| Crystal | Symmetry | System | Theory | Remark | Result | expt. |
|---|---|---|---|---|---|---|
| CaYAu$_2$Ga$_4$ | #38 | zirconium substitutional on calcium, site fraction 1/4 | DFT (PBEsol) | - | density of states within about 0.4 eV of the Fermi energy 0.319 states/eV per atom | - |
| In$_2$TeSe | #8 | free-standing 2D crystal, number of layers: 2 | rVV10 | - | cleaving energy 0.47 J/m2 | - |
| Mn2ZnGa | P4/mmm | - | PBEsol+DMFT | - | max. long-lived d moment (PM state) 2.987 Bohr magnetons; largest instantaneous d-electron local moment 3.262 Bohr magnetons | - |
| TiCu4 | I4/m | - | DFT (PBEsol) | - | formation enthalpy -0.10 eV/atom | TiCu4 (Pnma): formation enthalpy -27.65 kJ/mol (calorimetry) |
| (11$\bar{2}$0) Ba$_2$Au$_2$SnAs surface | #187 | film thickness 6.9 Å | hybrid DFT (HSE06) | - | theoretical bandgap 0.00 eV | - |
| Zn$_2$SeO$_3$ | #224 | - | revTPSS | - | density of states within about 0.4 eV of the Fermi energy 0.809 states/eV per atom | - |
| Ga$_2$PAs | #26 | aluminum substitutional on gallium (site 4 of 4), Al doping level: 6.25% | GW (G₀W₀@HSE06) | doubtful: differences from other cells or methods may come from unequal k-meshes, smearings or other settings | theoretical largest energy gap near the Fermi level 1.876 eV; theoretical E$_{gap}$ (HOMO-LUMO) 1.876 eV | undoped Ga2PAs (alloy, F-43m): band gap 2.0 eV (300 K) |
| Sr$_3$Ag$_9$Zn$_2$ | #71 | - | DFT (PBEsol) | - | formation enthalpy -0.18 eV/atom | - |
| (100) InAl$_4$P$_5$ surface | #82 | film thickness 17.5 Å | rMS-RPBEl | - | electron affinity 4.04 eV | - |
| Ba$_2$CuGe$_3$ | #69 | neutral barium vacancy defect (next to 4 Cu and 8 Ge), 24-atom simulation cell, with respect to the elemental phases | DFT (r2SCAN) | - | energy of formation 3.34 eV | - |
| Lu$_2$ZnO$_4$ | #12 | silver substitutional on zinc, site fraction 1/4 | hybrid DFT (HSE06) | - | a-axis lattice constant 13.27 Å; b-axis lattice constant 3.478 Å; c 9.723 Å; mean distance between the dopant and its 2 nearest neighbours 1.985 Å; ΔV$_{atom}$/V$_{atom}$ 0.788 % | - |
| In4Ga4SeTe7 | Pm | - | r2SCAN+D3(BJ) | - | a-axis lattice constant 7.184 Å; b-axis lattice constant 4.152 Å; c 17.40 Å | - |
| Zr6MnAu | Cmmm | - | DFT (PBEsol) | - | density of states within about 0.4 eV of the Fermi energy 1.029 states/eV per atom | - |
| RuCoCu | #164 | - | DFT (PBEsol) | - | density of states within about 0.2 eV of the Fermi energy 1.102 states/eV per atom; spin polarization near E$_F$ -10.80 %; Hill shear modulus 103.3 GPa; Hill-averaged Young's modulus 269.9 GPa; C$_{11}$ 414.6 GPa; C$_{12}$ 183.1 GPa | - |
| La$_3$Y$_5$S$_8$ | #166 | - | vdW-DF2 | - | density of states within about 0.4 eV of the Fermi energy 0.523 states/eV per atom | - |
| (010) Mn$_2$Al$_3$Si$_2$ surface | #8 | film thickness 7.5 Å | vdW-DF-cx | doubtful: it includes the strain energy of another functional's geometry | surface energy 2.19 J/m2 | - |
| CoHfF6 | Fm-3m | neutral Co vacancy, 32-atom cell, from the pure elements | DFT (PBEsol) | - | energy of formation 3.40 eV | - |
| (11$\bar{2}$0) HfAgZn surface | #187 | film thickness 4.5 Å | hybrid DFT (HSE06) | - | density of states within about 0.2 eV of the Fermi energy 0.529 states/eV per atom | - |
| chalcopyrite BeGeN$_2$ | - | - | hybrid DFT (HSE06) | - | theoretical E$_g$ (direct) 4.530 eV | BeGeN2 (Pmc21): band gap 4.9 eV (powder, diffuse reflectance) |
| Co$_3$Zn$_2$Ge$_2$ | - | slab model of the (0001) surface, roughly 13 angstroms thick, using the ordered phase's crystallographic axes, outermost zinc atoms replaced by cadmium | hybrid DFT (HSE06) | - | theoretical bandgap 0.00 eV | - |
| (001) Ca$_4$In$_2$O surface | #141 | film thickness 6.8 Å | DFT (PBEsol) | - | WF 3.13 eV | - |
| (101) BaIr$_2$B$_2$ surface | #139 | film thickness 11.1 Å | HSEsol | doubtful: it includes the strain energy of another functional's geometry | surface energy 1.68 J/m2 | - |
| Ba$_2$InReO$_6$ | #225 | - | DFT (r2SCAN) | - | density of states within about 0.4 eV of the Fermi energy 0.325 states/eV per atom; spin polarization near E$_F$ 99.98 %; maximum spin magnetic moment on a single atom 1.584 Bohr magnetons | - |
| (110) Rh$_2$NiGa$_3$ surface | #123 | film thickness 8.5 Å | hybrid DFT (HSE06) | - | theoretical bandgap 0.00 eV | - |